DFT results

When ZrO2 (monoclinic, P21/c) is measured, the smallest direct gap is 5.3 eV (electron energy loss spectroscopy). r2SCAN predicts that anatase-type ZrO2 [I41/amd] has a computed minimum direct energy gap of 4.705 eV.

r2SCAN+D3(BJ) predicts that C6H7NO3 [P21/m] has a computed minimum direct energy gap of 3.653 eV.

HSE06 gives KP3O8 [C2/m] a computed minimum direct energy gap of 7.207 eV and a median photon energy of the optical transitions of 15.95 eV.

r2SCAN0 predicts that Cd2Hg4S3Se3 [P3m1] (+3.6% biaxial strain in (0001), no Poisson relaxation) has a computed minimum direct energy gap of 1.096 eV.

SOGGA11-X predicts that InGa6As6Sb [R3m] (pressure: 8 GPa) has a computed minimum direct energy gap of 2.545 eV.

r2SCAN predicts that B4NP2As [Pmm2] has a computed minimum direct energy gap of 0.562 eV.

HSE06 predicts that Bi2GaS4Cl [C2/m] (at 1.5 GPa) has a computed minimum direct energy gap of 2.321 eV.

HSE06 predicts that LaMn2SiN [Cmcm] (-1.5% [100] uniaxial strain) (remark: doubtful: the gap is so narrow that the bands may be crossed or inverted) has a computed minimum direct energy gap of 0.104 eV.